GaAl2BN4 (Aem2) | rev-vdW-DF2 (remark: doubtful: it includes the strain energy of another functional's geometry) | formation enthalpy: -1.13 eV atom⁻¹
HfGe3O8 (C2/m) | SevenNet-l3i5 (machine-learned potential) | formation enthalpy: -2.04 eV atom⁻¹
cubic ordered MgTe0.75Se0.25 (#215) | DFT (PBE) | formation enthalpy: -0.96 eV atom⁻¹
monoclinic Pb3Cd3Se2STe3 (#8) | DFT (PBE) | formation enthalpy: -0.41 eV atom⁻¹
α-Si3N4 (P31c) | SevenNet-l3i5 (machine-learned potential) | formation enthalpy: -1.14 eV atom⁻¹; vs experimental value: formation enthalpy = -850.9 kJ/mol (α)
CsSnI2Br perovskite (#123) | r2SCAN meta-GGA | formation enthalpy: -1.27 eV atom⁻¹
trigonal ordered SnS1.4Se0.6 (#156) | r2SCAN meta-GGA (remark: doubtful: it includes the strain energy of another functional's geometry) | formation enthalpy: -0.47 eV atom⁻¹
cubic ordered K0.5Li0.5Ta0.5Nb0.5O3 (#216) | SevenNet-l3i5 (machine-learned potential) | formation enthalpy: -2.49 eV atom⁻¹
Hf3Co2Ge3 (Cmcm) | DFT (PBEsol) | formation enthalpy: -0.72 eV atom⁻¹
hexagonal Na3AgC2O6 (#187) | PBEsol+D3 | formation enthalpy: -1.57 eV atom⁻¹
orthorhombic KNaTe (#62) | BLYP | formation enthalpy: -1.19 eV atom⁻¹
monoclinic Bi3SbSe3Te3 (#8) | PET-MAD-S 1.6+D3(BJ) (machine-learned potential) | formation enthalpy: -0.33 eV atom⁻¹
cubic ordered In0.75Ga0.25Sb (#215) | MACE-MPA-0+D3(BJ) (machine-learned potential) | formation enthalpy: -0.06 eV atom⁻¹
rhombohedral Cd2Hg5Te7 (#160) | DFT (PBEsol) | formation enthalpy: -0.21 eV atom⁻¹
tetragonal Ti2CN (#123) | DFT (PBEsol) | formation enthalpy: -1.47 eV atom⁻¹
tetragonal cupric oxide (CuO) (#131) | DFT (PBEsol) | formation enthalpy: -0.65 eV atom⁻¹; vs experimental value: CuO (monoclinic, C2/c): formation enthalpy = -157.3 kJ/mol
monoclinic ZrTiMoN3 (#6) | rSCAN (remark: doubtful: it includes the strain energy of another functional's geometry) | formation enthalpy: -1.44 eV atom⁻¹
Zn4Se3Te (P3m1) | r2SCAN+D3(BJ) (remark: doubtful: it includes the strain energy of another functional's geometry) | formation enthalpy: -0.73 eV atom⁻¹
tetragonal ordered NbZr0.5Ti0.5O4 (#139) | MACE-MPA-0 (machine-learned potential) | formation enthalpy: -2.81 eV atom⁻¹
Bi4TeS5, sheet | PBE+rVV10L (remark: doubtful: it includes the strain energy of another functional's geometry) | formation enthalpy: -0.30 eV atom⁻¹
rock-salt YSb (Fm-3m) | PET-OMat-S (machine-learned potential) | formation enthalpy: -1.16 eV atom⁻¹; vs experimental value: formation enthalpy = -249.3 kJ/mol (powder, high-temperature direct synthesis calorimetry)
orthorhombic ordered Hf0.25Zr0.5Ti0.25O2 (#35) | DFT (PBE) | formation enthalpy: -3.30 eV atom⁻¹
monoclinic MgCdZnO3 (#12) | SCAN (remark: doubtful: it includes the strain energy of another functional's geometry) | formation enthalpy: -1.89 eV atom⁻¹
Bi2Sb2Se3Te3 (C2/m), sheet, 1 layer | PBE+D4 (remark: doubtful: it includes the strain energy of another functional's geometry) | formation enthalpy: -0.17 eV atom⁻¹
monoclinic Al3Nb3N8 (#6) | SevenNet-l3i5 (machine-learned potential) | formation enthalpy: -0.97 eV atom⁻¹
orthorhombic Mg6SiSn2 (#71) | DFT (PBE) (remark: doubtful: it includes the strain energy of another functional's geometry) | formation enthalpy: -0.17 eV atom⁻¹
monoclinic ScBN2 (#12) | MACE-MPA-0 (machine-learned potential) | formation enthalpy: -1.15 eV atom⁻¹
monoclinic cobalt monogermanide | PET-OMat-S (machine-learned potential) | formation enthalpy: -0.22 eV atom⁻¹
osbornite (titanium nitride) | DFT (PBEsol) (remark: doubtful: it includes the strain energy of another functional's geometry) | formation enthalpy: -1.95 eV atom⁻¹; vs experimental value: formation enthalpy = -336 kJ/mol (NaCl type, 298 K)
tetragonal ordered W0.5Mo0.5Si2 (#123) | DFT (PBE) (remark: doubtful: it includes the strain energy of another functional's geometry) | formation enthalpy: -0.41 eV atom⁻¹
NaAlSi2O6 jadeite | r2SCAN meta-GGA (remark: doubtful: it includes the strain energy of another functional's geometry) | formation enthalpy: -3.04 eV atom⁻¹; vs experimental value: formation enthalpy = -3030.9 kJ/mol (jadeite, 298 K)
orthorhombic TiGeSi (#22) | DFT (PBE) | formation enthalpy: -0.46 eV atom⁻¹